formula	symmetry	case	method	result	experiment
CuB3SeS3	Immm	(101) surface	r2SCAN	surface energy γ 0.1 J m-2	-
BaGe2Te3Se2	Fd-3m	temperature: 300	r2SCAN+rVV10	c-axis lattice thermal conductivity at 300 K from the Boltzmann transport equation with r2SCAN 0.38 W m-1 K-1	-
GaVO4	P21/c	-	a learned potential, harmonic, on a structure that the potential relaxed and DFT didn't	lowest zone-center optical phonon frequency (MLIP, imaginary shown as negative) 62 cm-1; MLIP highest zone-center phonon frequency without the non-analytical correction 1053 cm-1; lowest phonon frequency at cell-doubling wavevectors from a machine-learning potential (negative if imaginary) 37 cm-1; most negative phonon frequency (MLIP, 0 if no imaginary modes) 0 cm-1; highest phonon frequency from a machine-learned interatomic potential 1069 cm-1; first moment of the normalised phonon DOS from a machine-learned potential 413 cm-1	-
RbMgBO3	P213	-	r2SCAN	K_0 62 GPa	-
alpha-Hg2MoO4	-	-	r2SCAN	magnetic moment 0.0 μB per atom	-
Ca8Mg2NiPt	P422	-	r2SCAN	crystal density 2.80 g/cm³; decomposition energy ΔE_d (compound minus competing phases) 102 meV atom⁻¹; cohesive energy of the solid 2.70 eV per atom; N(E_F) 0.77 per eV per atom	-
Ac2Cd3Al5	P-4m2	-	r2SCAN	modulus of rigidity (G) 42 GPa; Young's modulus (Y) 104 GPa	-
KZnInAs2	Pnma	-	HSE06+D3	heat of formation -0.5 eV per atom	-
KBa4Be4Nb2O6(BO3)4ICl2	P42nm	-	r2SCAN	crystal density 4.14 g/cm³; cohesive energy of the solid 6.09 eV per atom	-
Rb2ZnBr4	P21/m	-	r2SCAN+rVV10	mean atomic volume 34 A^3/atom	Rb2ZnBr4 (Pna21): volume 35.64 Å³/atom (diffraction)
Be4B6O12S	P63mc	-	r2SCAN	highest principal lattice thermal conductivity (LTC) at 300 K from an r2SCAN phonon BTE calculation 45.85 W m-1 K-1	-
Mg5ZnSb4	P3m1	temperature: 300	r2SCAN	c-axis lattice thermal conductivity at 300 K from the Boltzmann transport equation with r2SCAN 0.83 W m-1 K-1	-